## YSc2N3 (Cmcm), -2.25% uniaxial strain along [010], other dimensions held
HSE06 results
calculated E_g (direct): 1.524 eV

## monoclinic HfZr3O8 (Pm), under biaxial strain of -2.4% in the (001) plane
GGA-PBE results
remark: doubtful
average electron effective mass: 3.19 m_e

## rhombohedral Lu2Mn5Zn12 (R-3m)
GGA-PBE results
formation enthalpy: -0.10 eV atom⁻¹

## monoclinic Ag2FeNiO4 (C2/c)
PBE+U results
maximum spin magnetic moment on a single atom: 4.240 μB

## B2 cesium chloride, under biaxial strain of +0.75% in the (001) plane
CHGNet 0.3.0 (machine-learned potential) results
volume per atom: 38.1 Å³/atom
measured: unstrained CsCl (Pm-3m): volume = 35.04 Å³/atom (diffraction)

## monoclinic TiPt3SSe7 (Pm), ε_[010] = +2.4%, uniaxial
r2SCAN+D3(BJ) results
distance from titanium to the furthest atom in its first coordination sphere: 2.719 angstrom
average lateral strain: -1.021 %

## InAl3PAs3 (Pm), -1.6% uniaxial strain along [001]
GGA-PBEsol results
average electron effective mass: 0.27 m_e

## Ta2O5 (Pmmn)
GGA-PBE results
remark: without LO-TO splitting
highest phonon wavenumber at q = 0 (without LO–TO splitting): 973 cm⁻¹

## trigonal SiGe7 (P3m1), ε_[0001] = -3%, uniaxial
GGA-PBEsol results
applied uniaxial stress (σ > 0 for tension): -4.324 GPa

## trigonal Hg3Zn2CdS3Se3 (P31m)
GLLB-SC results
average electron effective mass: 0.07 m_e

## trigonal GeSSe (P3m1)
r2SCAN+rVV10 results
volume per atom: 21.4 Å³/atom

## TiSiC2 (P63mc), +0.8% biaxial strain in the (11-20) plane
GGA-PBE results
harmonic mean of the directional hole effective masses: 1.563 m_e
energy difference ΔE with respect to the unstrained lattice: 1.721 meV per atom
half-trace of the in-plane stress tensor (compression negative): 2.975 GPa

## HfSi3C2Ge2 (P3m1), at 12 GPa
LDA results
density of states within about 0.2 eV of the Fermi energy: 0.256 states/eV per atom

## ideal beta-cristobalite silica, ε_[111] = +1.2%, uniaxial
GGA-PBE results
volume per atom: 17.4 Å³/atom
measured: unstrained SiO2 (Fd-3m): volume = 15.04 Å³/atom (diffraction)

## InGa5As6 (Cm)
GGA-PBE results
volume per atom: 25.3 Å³/atom

## Rh2O3(II)-type indium oxide
r²SCAN results
E − E(Pnma): -185.8 meV per atom